1. L12 AgCu<sub>3</sub>(111) slab, film 6.4 angstroms in thickness: WC (remark: doubtful: the k-mesh, or the interpolation on it, may be too coarse) mean density of states in a window of roughly ±0.2 eV centred on E<sub>F</sub> 0.581 states/eV per atom
2. Ag<sub>2</sub>V<sub>3</sub> (space group Fmmm): HSE volume 15.0 Å³/atom
3. Co<sub>9</sub>Nb<sub>2</sub>W (space group R3m), neutral cobalt monovacancy (V<sub>Co</sub>) (site 3 of 3), 36-atom simulation cell: r²SCAN mean density of states in a window of roughly ±0.4 eV centred on E<sub>F</sub> 0.853 states/eV per atom
4. Ba<sub>2</sub>O<sub>9</sub>V<sub>5</sub> (space group P4/mmm), nitrogen dopant on an oxygen site (N<sub>O</sub>) (site 4 of 4), 1/18 substitution: GGA-PBEsol energy of substitution 2.88 eV
5. AgCu (space group P21/m): GGA-PBEsol mean density of states in a window of roughly ±0.2 eV centred on E<sub>F</sub> 0.275 states/eV per atom
6. FeGaRhRu (space group F-43m): GGA-PBEsol volume 13.1 Å³/atom
7. Bi2Se2Te (space group R3m), sheet, 1 layer: r2SCAN+D4 (remark: doubtful) EA 4.42 eV
8. Cd4SiGeSe8 (space group Amm2): HSE optical absorption threshold at 10 per micron 3.245 eV, reflectivity at 589 nm 19.77 %, 589 nm refractive index 2.601, extinction coefficient k at 589 nm 0.000, 193 nm refractive index 1.966, extinction coefficient k at 193 nm 1.645
9. GeP (space group R-3m), sheet, 3 layers: MS1 EA 4.56 eV
10. WO3 (space group Pbcn), Hf substituting for W, 1 in 8: SCAN+rVV10 (remark: doubtful: the k-mesh, or the interpolation on it, may be too coarse) total spin magnetic moment of the cell 2 Bohr magnetons, largest local magnetic moment (spin contribution) 0.156 Bohr magnetons
11. Ag<sub>8</sub>Mn (space group I4/mmm): PET-OMat-S (machine-learned potential) volume 17.6 Å³/atom
12. V6Ga2C (space group I4/mmm), (101) surface, 4.4 Å film: DFT-LDA (remark: doubtful: it includes the strain energy of another functional's geometry) surface formation energy 2.58 J/m²
13. Al<sub>3</sub>Ta<sub>5</sub> (space group Cmmm), indium dopant on an aluminum site (In<sub>Al</sub>) (next to 4 Al and 8 Ta), 1/12 substitution: r2SCAN+rVV10 energy of substitution 0.86 eV
14. Ru2Ni5Ge2Si2 (space group P3m1), Cu substituting for Ni (next to 1 Ge, 3 Ni, 6 Ru and 4 Si), 1 in 15: MACE-MPA-0 (machine-learned potential) energy of substitution 0.60 eV
15. Co<sub>3</sub>Mn<sub>4</sub>Ni (space group Fmm2): GGA-PBEsol volume 10.1 Å³/atom
16. CaRhSi(101) slab (space group P4/nmm), film 14.0 angstroms in thickness: HISS (remark: doubtful: it includes the strain energy of another functional's geometry) surface formation energy 1.24 J/m²
17. Cr2TiW2N5 (space group P3m1), C substituting for N (site 1 of 5), 1 in 20: GGA-PBEsol mean density of states in a window of roughly ±0.4 eV centred on E<sub>F</sub> 0.578 states/eV per atom, spin polarization around the Fermi energy 2.84 %, total spin magnetic moment of the cell 0.604 Bohr magnetons, largest local magnetic moment (spin contribution) 1.293 Bohr magnetons
18. ordered Hf<sub>0.25</sub>Zr<sub>0.75</sub>S<sub>2</sub> (space group P2/m), 2D slab, number of layers: 1: HSE03 E<sub>vac</sub> − E<sub>VBM</sub> 6.98 eV
19. In<sub>2</sub>TaTi(110) slab (space group P4/mmm), film 4.1 angstroms in thickness: r²SCAN mean density of states in a window of roughly ±0.2 eV centred on E<sub>F</sub> 1.028 states/eV per atom
20. AlMoPd<sub>6</sub> (space group P4/mmm): DFT-LDA mean density of states in a window of roughly ±0.4 eV centred on E<sub>F</sub> 0.706 states/eV per atom
21. orthorhombic SiSe2 (space group Ibam): rSCAN (remark: doubtful: it includes the strain energy of another functional's geometry) E<sub>form</sub> -0.51 eV per atom; vs experiment: formation enthalpy -180 kJ/mol, or -0.61 eV/atom (298 K, thermochemical tables)
22. Sr4Mg2In6Al7Cd (space group P-42m), far pair: OFR2 (remark: doubtful: it includes the strain energy of another functional's geometry) pair interaction energy (negative = attractive) 0.093 eV
23. AlIrMgRh (space group F-43m), neutral iridium-on-magnesium antisite (Ir<sub>Mg</sub>), 32-atom simulation cell: HSE mean density of states in a window of roughly ±0.4 eV centred on E<sub>F</sub> 0.248 states/eV per atom
24. Al<sub>2</sub>Fe<sub>5</sub> (space group R-3m): HSE mean density of states in a window of roughly ±0.2 eV centred on E<sub>F</sub> 0.344 states/eV per atom, spin polarization around the Fermi energy -31.39 %, largest local magnetic moment (spin contribution) 2.922 Bohr magnetons
25. Al<sub>7</sub>As<sub>2</sub>Sb<sub>5</sub> (space group Cm), neutral aluminum monovacancy (V<sub>Al</sub>) (site 2 of 7), 42-atom simulation cell: EV93 (remark: doubtful: the moment doesn't fit the electron count, so bands are partly filled on this k-mesh) calculated HOMO-LUMO energy gap ΔE<sub>HL</sub> 0.000 eV
26. PbAl2SnO6 (space group Amm2): MACE-MPA-0 (machine-learned potential) ω<sub>max</sub>(Γ) of the simulation cell 761.7 cm^-1
27. NaIBr2 (space group P63/mmc), Te substituting for Br, 1 in 16: SevenNet-0 (machine-learned potential) energy of substitution 1.02 eV
28. CoSi<sub>2</sub>Ta<sub>2</sub> (space group Immm): HSE mean density of states in a window of roughly ±0.4 eV centred on E<sub>F</sub> 0.407 states/eV per atom, G<sub>H</sub> 151.3 GPa, Hill-averaged Young's modulus 376.4 GPa, Poisson's ratio (Hill) 0.244, longitudinal wave velocity of the polycrystalline aggregate 6.226 km/s, aggregate shear-wave velocity V<sub>S</sub> 3.623 km/s
29. MoV<sub>6</sub>W<sub>5</sub>(001) slab (space group Immm), film 12.9 angstroms in thickness: PBEsol+DMFT calculated bandgap energy 0.00 eV
30. Bi<sub>2</sub>F<sub>2</sub>OSr<sub>2</sub>Ti<sub>2</sub>(100) slab (space group I4/mmm), film 6.1 angstroms in thickness: BEEF-vdW vacuum work function 3.26 eV
31. NiRh<sub>2</sub> (space group Pmmn): HSE mean density of states in a window of roughly ±0.2 eV centred on E<sub>F</sub> 0.661 states/eV per atom, spin polarization around the Fermi energy -23.69 %, largest local magnetic moment (spin contribution) 1.159 Bohr magnetons
32. CoPPd(100) slab (space group P4/nmm), film 7.1 angstroms in thickness: r2SCAN+rVV10 (remark: doubtful) mean density of states in a window of roughly ±0.2 eV centred on E<sub>F</sub> 0.551 states/eV per atom